Simulation summary

CuInO4Si in No. 24 (pressure: 3 GPa) was studied in DFT (PBEsol) (remark: doubtful: it relaxed to a cell whose proportions differ from the given one's by over 8%), where its volume equals 11.3 Å3/atom. Within SevenNet-0 (machine-learned potential), Mg5Zn3O8 in R3m (+1% biaxial strain in the (0001) plane, other dimensions held) is found to have an energy difference ΔE with respect to the unstrained lattice of 2.279 meV atom⁻¹ and a direction-averaged in-plane stress σip (positive for tension) of 3.625 GPa. the vanadium platinum nickel silicide V2PtNiSi2 in No. 160 was studied in PET-OMat-S (machine-learned potential), where its elastic stiffness c44 equals 52.49 GPa, its Poisson's ratio from the Hill-averaged bulk and shear moduli equals 0.340, its aggregate compressional wave velocity VP equals 5.548 km/s, its polycrystalline transverse sound velocity equals 2.732 km/s and its θD from elastic constants equals 370.0 K. When InN (F-43m) is measured, the highest zone-centre phonon is 457 cm⁻¹ (film, Raman scattering). hexagonal indium nitride was studied in DFT (PBE) (remark: without LO-TO splitting), where its ω_max(Γ) equals 539 1/cm. Within DFT (PBE), Ge2O8SiSn in No. 35 (remark: without LO-TO splitting) is found to have an ω_max(Γ) of 805 1/cm. the barium tin oxide BaSnO2 in No. 99 was studied in r2SCAN+rVV10, where its E_form equals -2.14 eV atom⁻¹. Within DFT (PBE), rhombohedral germanium telluride (under biaxial strain of +1% in the (0001) plane) is found to have a computed lowest direct bandgap of 0.484 eV. Experimentally, InAs (wurtzite, P63mc) has a band gap of 0.44 eV (nanostructure, 300 K, polarized photocurrent spectroscopy). Within B3LYP, wurtzite InAs in P63mc (remark: doubtful: the run may have ended in a false, metastable or unconverged electronic or spin state) is found to have a computed E_gap of 0.00 eV. Experimentally, FeP (Pnma) has a volume of 11.80 Å³/atom (diffraction). Within DFT (PBE), MnP-type FeP in Pnma is found to have a volume of 11.3 Å3/atom. the scandium bismuth aluminum oxide ScBiAl2O6 in No. 146 was studied in DFT (LDA), where its computed lowest direct bandgap equals 2.983 eV. Within DFT (PBEsol), Ge3Si3C2 in R3m (remark: doubtful: it includes the strain energy of another functional's geometry) is found to have an E_form of 0.45 eV atom⁻¹. ordered GeS0.375Se0.625 in No. 10 was studied in DFT (PBE) (remark: doubtful: it includes the strain energy of another functional's geometry), where its E_form equals -0.19 eV atom⁻¹. Within DFT (LDA), the lead hafnium zirconium oxide Pb2HfZrO6 in No. 123 (remark: doubtful) is found to have a me* of 0.26 mₑ. When SSeSn (alloy, P-3m1) is measured, the band gap is 1.59 eV (nanostructure, diffuse reflectance). Within rev-vdW-DF2, SSeSn in No. 156 (under biaxial strain of -1.2% in the (0001) plane) is found to have a computed E_gap of 0.22 eV. the Co-Cu compound CoCu in No. 187 was studied in DFT (LDA), where its DOS near EF (about ±0.2 eV) equals 1.184 states/eV per atom, its average vF equals 2.824 10⁵ m/s, its degree of spin polarisation around EF equals -67.61 % and its largest local spin magnetic moment μ_spin equals 1.473 Bohr magnetons. Within mBJ, the indium gallium aluminum antimonide In2GaAl2Sb5 in No. 44 is found to have a computed lowest direct bandgap of 1.018 eV.